How well do first-principles methods describe BaMn2V2O8 (I41/acd)?

### Volume
| source | value | notes |
|---|---|---|
| r²SCAN+U | 13.23 Å³/atom | calculated |
| measured | 13.03 Å³/atom | diffraction |